DFT results

DFT-PBEsol predicts that Cs2GeCl6 [Fm-3m] (remark: without LO-TO splitting) has a highest-frequency Γ mode without LO–TO splitting of 295 cm^-1. HSEsol gives trigonal ordered Mg0.5Zn0.5O [P3m1, #156] a calculated energy gap of 3.42 eV. Experiment gives Mg0.5Zn0.5O (alloy) a band gap of 4.5 eV (film). DFT (LDA) gives SnGeSe2 [R-3m] (+1.2% biaxial strain in the (0001) plane) an average volume per atom of 23.6 Å3/atom. DFT-PBE gives MgCu2-type BaPd2 an average volume per atom of 22.3 Å3/atom. DFT (r2SCAN) predicts that orthorhombic Hf2 Mg3 O7 [Cmc2_1, #36] (biaxially strained by +4.5% in the (001) plane) (remark: doubtful) has a harmonic mean of the directional hole effective masses of 1.217 m_0. DFT (LDA) gives Ga2PN [R3m] a mean density of states in a window of roughly ±0.2 eV centred on E_F of 0.082 states/eV per atom. PBE+D3(BJ) predicts that monoclinic ordered W0.5Mo0.5Se1.75Te0.25 [Pm, #6] ((001) plane strained biaxially by +2%, remaining dimensions unchanged) has a ⟨d_NN⟩ of 2.561 Å, a smallest first-neighbour distance of molybdenum of 2.545 Å and a first-shell Mo bond distance (max.) of 2.551 Å. DFT-PBE gives NbMnB2 [Amm2] (spins alternating (001) planes) a mean density of states in a window of roughly ±0.4 eV centred on E_F of 0.549 states/eV per atom, a largest single-site spin moment (m_max) of 1.980 Bohr magnetons and a total energy relative to the ferromagnetically initialized calculation of 17.71 meV per Mn atom. RPBE predicts that cubic Li8 O1 Se3 [Pm-3m, #221] has a calculated minimum direct energy gap of 2.530 eV. LDA+U predicts that trigonal Hg1 O1 Se1 Zn1 [P3m1, #156] has a mean density of states in a window of roughly ±0.2 eV centred on E_F of 0.320 states/eV per atom and a mean carrier speed at the Fermi energy of 2.774 10⁵ m/s. DFT-PBE gives Ag11CuSn4 [Pmm2] (+2.4% biaxial strain in the (001) plane, other dimensions held) an average in-plane stress (tensile positive) of 3.601 GPa. DFT-PBEsol gives rhombohedral C5 Hf1 Ti3 W1 [R3m, #160] (under uniaxial strain of +3% in the [0001] direction) a lattice parameter a of 3.066 Å, a lattice parameter c of 39.00 Å, a volumetric mass density of 8.881 g/cc, a ⟨d_NN⟩ of 2.182 Å, a smallest first-neighbour distance of carbon of 2.167 Å and a first-shell C bond distance (max.) of 2.288 Å. DFT-PBEsol predicts that rhombohedral As2 Be1 Ge1 [R3m, #160] has a mean density of states in a window of roughly ±0.2 eV centred on E_F of 0.045 states/eV per atom. PBE+D3(BJ) predicts that Na6S5O [P31m] has a harmonic mean of the directional hole effective masses of 2.231 m_0. DFT (r2SCAN) predicts that layered perovskite KLaTiO4 ((001) plane strained biaxially by +1.6%, remaining dimensions unchanged) has a ⟨d_NN⟩ of 2.132 Å, a smallest first-neighbour distance of lanthanum of 2.340 Å and a first-shell La bond distance (max.) of 2.801 Å. HSE06@PBE gives cubic SrSnO3 (+2% uniaxial deformation along [001], cell otherwise fixed) a calculated energy gap of 2.42 eV. In the lab, unstrained SrSnO3 (Pnma) shows a band gap of 3.9 eV (powder, 295 K, UV-Vis-NIR reflectance). SevenNet-0 (machine-learned potential) gives hexagonal Ag1 Al1 Co2 [P-6m2, #187] a lowest q = 0 optical phonon frequency ν_opt (minus sign if imaginary) of 72.87 cm^-1. PET-OMAD-S (machine-learned potential) gives tetragonal Ca1 Cu2 Si1 Te4 [I-42m, #121] a C44 of 4.31 GPa, a VRH Poisson's ratio of 0.430, a longitudinal wave velocity of the polycrystalline aggregate of 3.258 km s⁻¹, a polycrystalline transverse sound velocity of 1.145 km s⁻¹ and a Debye characteristic temperature from elastic data of 126.5 K. DFT-PBEsol gives LiTaO3 [Cmcm] a lattice parameter a of 6.590 Å, a b of 7.511 Å, a lattice parameter c of 5.629 Å, a volumetric mass density of 5.623 g/cc and a ⟨d_NN⟩ of 1.901 Å. In the lab, LiTaO3 (trigonal, R3c) shows a density of 7.454 g/cm³ (298 K, X-ray density). hybrid DFT (HSE06) predicts that orthorhombic ordered PbHf0.5Ti0.5O3 [Pmm2, #25] has a calculated energy gap of 3.59 eV. DFT-PBEsol gives NbNiSi [F-43m] (-1.5% biaxial strain in the (111) plane) an average volume per atom of 14.6 Å3/atom. PBE0@PBE gives rhombohedral Bi1 Sb1 Se1 Te2 [R3m, #160] a calculated minimum direct energy gap of 0.239 eV. DFT-PBEsol gives GaAl3N4 [Pm] (+2% biaxial strain in the (010) plane, other dimensions held) a harmonic mean of the directional hole effective masses of 0.668 m_0, an energy relative to the unstrained structure of 12.16 meV atom⁻¹ and an average in-plane stress (tensile positive) of 8.780 GPa. DFT (r2SCAN) predicts that monoclinic C3 Ta2 Zr1 [P2_1/m, #11] has a smallest first-neighbour distance of tantalum of 2.227 Å and a first-shell Ta bond distance (max.) of 2.264 Å. hybrid DFT (HSE06) gives trigonal Se1 Te1 W1 [P-3m1, #164] (ordered, space group P-3m1, 10% unlike pairs) (remark: doubtful: it includes the strain energy of another functional's geometry) an E − E(P63mc ordering) of 4.618 meV atom⁻¹. PW91 predicts that rutile SnO2 has a lowest q = 0 optical phonon frequency ν_opt (minus sign if imaginary) of 108.6 cm^-1. DFT-PBEsol predicts that cubic Au1 Ir1 Ti6 [Pm-3, #200] (under uniaxial strain of -1.5% in the [001] direction) has an average volume per atom of 15.5 Å3/atom. WC gives orthorhombic Hf1 O5 Se1 [Pnma, #62] an average electron effective mass of 0.74 m_0. SCAN predicts that monoclinic As2 In7 P5 [C2, #5] (ordered, space group C2, 48% unlike pairs) has a harmonic mean of the directional hole effective masses of 0.110 m_0. DFT-PBE gives tetragonal In1 Pd2 Sn1 [P4/mmm, #123] (remark: doubtful) a mean density of states in a window of roughly ±0.2 eV centred on E_F of 0.317 states/eV per atom. PET-OMAD-S (machine-learned potential) predicts that wurtzite GeC [P63mc] (at 3 GPa) has an average volume per atom of 11.7 Å3/atom. MACE-MPA-0 (machine-learned potential) predicts that rhombohedral Co1 Ir1 [R-3m, #166] (under uniaxial strain of +1.2% in the [0001] direction) has an energy relative to the unstrained structure of 2.324 meV atom⁻¹ and a uniaxial stress (tension positive) of 4.713 GPa.